compound  symmetry  case  experiment  method  remark  result
intermetallic Mg6Pd5Sn  Immm  -  -  GGA-PBEsol  -  lowest zone-centre optic mode frequency (negative when imaginary) 57.02 cm⁻¹
Sb5Se8  F-43m  chlorine incorporated on the selenium sublattice (Cl_Se) (3-fold site), 1 in 32  -  r²SCAN  doubtful: the cells may differ in a second way, such as a distortion that only some of them made, so their differences needn't come from the stated change  a-axis lattice constant 11.95 angstrom; change in average atomic volume 2.624 %
β-BeO  -  -  -  B3PW91  -  median energy of optical excitations 16.67 eV
cesium magnesium arsenide (CsMg4As3)  P4/mmm  germanium incorporated on the arsenic sublattice (Ge_As) (8-fold site), 1 in 12  -  HSE  -  computed largest gap near EF 1.716 eV; computed energy separation between the highest filled and lowest empty states 0.000 eV
intermetallic Ti2CoZn  P4/mmm  -  -  SOGGA  -  computed electronic band gap 0.00 eV
potassium sodium iodide (KNa4I5)  Immm  (100)-oriented surface, 6.9 Å film  -  HSE12  doubtful: it includes the strain energy of another functional's geometry  surface energy σ 0.21 J/m^2
potassium indium telluride (KInTe2)  I4/mcm  (100)-oriented surface, 8.6 Å film  -  HSE  -  ⟨dNN⟩ 3.008 angstrom; vertical distance between the film's topmost and bottommost nuclei 7.546 angstrom; shortest interatomic contact 2.806 angstrom
Cu2Y2O2SeS  Imma  -  -  MACE-MPA-0+D3(BJ) (machine-learned potential)  -  atomic volume 15.4 Å³ per atom
HgCd4S3Se2(010) surface  Imm2  10.5 Å film  -  TM  -  computed electronic band gap 1.23 eV
hafnium zirconium molybdenum carbide (HfZr2MoC4)  C2/m  -  -  GGA-PBEsol  -  ΘD (elastic) 671.2 K
lead ruthenium bismuth oxide (Pb2RuBiO6)  P21/c  (001)-oriented surface, 16.6 Å film  -  HSE  not the ground state  ionization energy 5.20 eV
La3Te2S  P-3m1  -  -  r²SCAN  -  electronic DOS in a window of about ±0.4 eV centered on the Fermi energy 0.629 states/eV per atom
intermetallic Co5NiCu(11-20) surface  R3m  4.9 Å film  -  r²SCAN  -  ⟨dNN⟩ 2.365 angstrom; vertical distance between the film's topmost and bottommost nuclei 3.630 angstrom; shortest interatomic contact 2.344 angstrom
MoCo3  Pmmn  (100) surface, 8.0 Å film  -  MS0  doubtful  electronic DOS in a window of about ±0.2 eV centered on the Fermi energy 0.632 states/eV per atom; spin polarization near EF 1.89 %; largest local magnetic moment (spin contribution) 1.533 μB
intermetallic Sc3AgIn2(110) surface  P4/mmm  9.5 Å film  -  rMS-RPBEl  doubtful  electronic DOS in a window of about ±0.2 eV centered on the Fermi energy 0.907 states/eV per atom
BaAg2GaGe  P4/nmm  (100) surface, 6.8 Å film  -  HSEsol  doubtful  electronic DOS in a window of about ±0.2 eV centered on the Fermi energy 0.443 states/eV per atom
intermetallic Mg4Au2Sn  R-3m  -  -  r²SCAN  -  a-axis lattice constant 4.634 angstrom; unit-cell parameter c 23.56 angstrom
K2RuCl4Br2  I4/mmm  (101) surface, 11.4 Å film  -  GGA-PBEsol  -  work function Φ 5.60 eV
orthorhombic ZrSrO3  Pnma  germanium incorporated on the oxygen sublattice (Ge_O) (site 1 of 2), 1 in 24  -  HISS  -  computed largest gap near EF 2.271 eV; computed energy separation between the highest filled and lowest empty states 1.924 eV; total spin moment ms of the cell 2 μB; largest local magnetic moment (spin contribution) 0.744 μB
intermetallic MgPtIn(100) surface  I4mm  13.9 Å film  -  HSE  doubtful: it includes the strain energy of another functional's geometry  surface energy σ 1.21 J/m^2
intermetallic Fe3CoNi(110) surface  P4mm  6.9 Å film  -  GGA-PBEsol  -  surface energy σ 2.78 J/m^2
Sn4Sb3Te  Cmmm  neutral Sn vacancy (next to 5 Sb and 1 Te), 32-atom cell  -  HSE12s  -  electronic DOS in a window of about ±0.4 eV centered on the Fermi energy 0.428 states/eV per atom
intermetallic V8Ru  I4/mmm  -  -  r²SCAN  -  computed electronic band gap 0.00 eV
tetragonal WBaO4  -  -  bulk modulus 57 GPa (scheelite, powder x-ray diffraction under pressure)  GGA-PBEsol  -  bulk modulus K 63 GPa